| Compound | Space group | System | Theory | Remark | Result | observed |
|---|---|---|---|---|---|---|
| Sc2In3AlN6 | Pm | -2% uniaxial strain along [100] | PBEsol | - | hole mass (harmonic mean over directions) 0.635 m_e; energy relative to the unstrained cell 4.471 meV/atom; uniaxial stress, positive in tension -6.171 GPa | - |
| MnCoSn4 | I422 | +1.5% biaxial strain in the (110) plane | PBE | doubtful | strain normal to the (110) plane -0.707 % | - |
| rhombohedral Zr₄C₃N | R3̄m | biaxially strained by -2.25% in the (0001) plane, cell otherwise fixed | vdW-DF2 | - | density of states within about 0.2 eV of the Fermi level 0.179 states/eV per atom; energy relative to the unstrained cell 22.64 meV/atom; mean in-plane stress, positive in tension -12.36 GPa | - |
| monoclinic PtNi₃Ge₂Si₂ | Pm | uniaxially strained by +2% along [001] | MACE-MPA-0 (machine-learned potential) | - | volume 13.8 Å³/atom | - |
| rock-salt GaN | Fm-3m | - | r2SCAN | - | shear modulus (Hill average) 164.5 GPa; Young's modulus (Hill average) 403.4 GPa; elastic constant C11 375.5 GPa; elastic constant C12 180.6 GPa; elastic constant C44 233.6 GPa | GaN (P63mc): shear modulus 123 GPa (isotropic average of measured elastic constants), Young's modulus 295 GPa (nanoindentation) |
| hexagonal Co₆TiSiGe₅ | P6mm | uniaxially strained by +1.5% along [0001] | PBEsol | - | calculated band gap 0.00 eV | - |
| monoclinic Sn₂CGe | Pm | - | optB88-vdW | - | volume 21.1 Å³/atom | - |
| wurtzite indium nitride | - | - | PBE | doubtful | shear modulus (Hill average) 52.29 GPa; Young's modulus (Hill average) 137.6 GPa; elastic constant C11 200.8 GPa; elastic constant C12 97.14 GPa; elastic constant C13 77.77 GPa; elastic constant C33 210.4 GPa | C12 104 GPa (wurtzite, 300 K); InN (P63mc): C11 225 GPa (film, grazing-incidence inelastic x-ray scattering), C13 108 GPa (film, grazing-incidence inelastic x-ray scattering), C33 265 GPa (film, grazing-incidence inelastic x-ray scattering) |
| CdZnSeTe | P3m1 | -3% uniaxial strain along [1-100] | Stillinger-Weber (force field) | without LO-TO splitting | highest zone-center phonon 300 cm-1 | - |
| WCrP2Cl2 | P-6m2 | - | rev-vdW-DF2 | - | lattice constant a 2.959 Å; lattice constant c 12.88 Å; density 6.269 g/cm³; mean distance to the nearest neighbour 2.443 Å | - |
| cubic Rb₂SeBr₆ | Fm3̄m | - | PBEsol | - | formation energy -1.09 eV/atom | - |
| omega-phase titanium | - | - | MEAM (force field) | - | elastic constant C44 34.46 GPa; Poisson's ratio (Hill average) 0.327; longitudinal speed of sound in a polycrystal 6.026 km/s; transverse speed of sound in a polycrystal 3.054 km/s; elastic Debye temperature 392.9 K | C44 70.5 GPa (300 K, measured polycrystal stiffness); Ti (P63/mmc): Poisson's ratio 0.34 (>99% purity), longitudinal speed of sound 6.16 km/s (polycrystal), transverse speed of sound 3.12 km/s; Ti (hcp, P63/mmc): Debye temperature 425 K (calorimetric, low-temperature limit, critically evaluated) |
| trigonal SrCeO₃ (strontium cerate) | P3m1 | (0001) plane strained biaxially by -3% | HSE06 | - | calculated band gap 3.61 eV | - |
| monoclinic ordered Hf₁.₅Ti₀.₅N | Cc | - | PET-OMat-S (machine-learned potential) | - | bulk modulus 187 GPa | - |
| AlLa | Pm-3m | - | WC | - | calculated band gap 0.00 eV | AlLa (Cmcm): band gap 0 eV (a metal, no gap) |
| LaFe3B4O12 | R32 | +0.75% biaxial strain in the (0001) plane | HSE06 | not the ground state | magnetic moment 0.75 μB/atom | - |